We ran HISS on Sn₄Pt₄Ba₃ [I4̄3m] and found that its Poisson's ratio (Hill average) is 0.438.
We ran DFT (LDA) on SnNi₂S₄ [Fd3̄m] and found that its Poisson's ratio (Hill average) is 0.436.
We ran MACE-MPA-0 (machine-learned potential) on Cu₃S₂Cl₂ [I2₁3] and found that its Poisson's ratio (Hill average) is 0.380, its longitudinal speed of sound in a polycrystal is 4.073 km/s, its transverse speed of sound in a polycrystal is 1.790 km/s and its elastic Debye temperature is 217.5 K.
We ran DFT-PBEsol on Ga₆NiLa₂ [Fm3̄m] and found that its Poisson's ratio (Hill average) is 0.284, its longitudinal speed of sound in a polycrystal is 4.448 km/s, its transverse speed of sound in a polycrystal is 2.441 km/s and its elastic Debye temperature is 303.1 K.
We ran DFT-r2SCAN on niobium pentoxide (Nb₂O₅) [C2/m] and found that its Poisson's ratio (Hill average) is 0.326, its longitudinal speed of sound in a polycrystal is 5.129 km/s, its transverse speed of sound in a polycrystal is 2.605 km/s and its elastic Debye temperature is 336.5 K. In the lab, Nb2O5 (P2/m) shows a Poisson's ratio of 0.32 (polycrystal, 295 K, sonic resonance).
We ran DFT-PBEsol on Ta₃CaBa₄O₁₂ [Im3̄m] and found that its Poisson's ratio (Hill average) is 0.268.
When Ir₇Y₄Ge₆ [Im3̄m] is calculated with DFT-PBEsol, the Poisson's ratio (Hill average) is 0.247.
We ran DFT-PBEsol on NiBa₂SbO₆ [Fm3̄m] and found that its Poisson's ratio (Hill average) is 0.250, its longitudinal speed of sound in a polycrystal is 6.170 km/s, its transverse speed of sound in a polycrystal is 3.563 km/s and its elastic Debye temperature is 504.3 K.
When Pt₃RhCoLa [Imma] is calculated with DFT-PBEsol (remark: not the ground state), the Poisson's ratio (Hill average) is 0.317, the longitudinal speed of sound in a polycrystal is 4.452 km/s, the transverse speed of sound in a polycrystal is 2.305 km/s and the elastic Debye temperature is 298.0 K.
When Al₃MnLa [Pm3̄m] is calculated with DFT-PBEsol, the Poisson's ratio (Hill average) is 0.232, the longitudinal speed of sound in a polycrystal is 6.019 km/s, the transverse speed of sound in a polycrystal is 3.554 km/s and the elastic Debye temperature is 437.5 K.
When filled skutterudite Fe₄YP₁₂ is calculated with DFT-PBEsol, the Poisson's ratio (Hill average) is 0.217.
We ran DFT-PBEsol on Ta₂Cu₃O₈ [P1̄] (remark: not the ground state) and found that its Poisson's ratio (Hill average) is 0.311, its longitudinal speed of sound in a polycrystal is 4.935 km/s, its transverse speed of sound in a polycrystal is 2.585 km/s and its elastic Debye temperature is 381.5 K.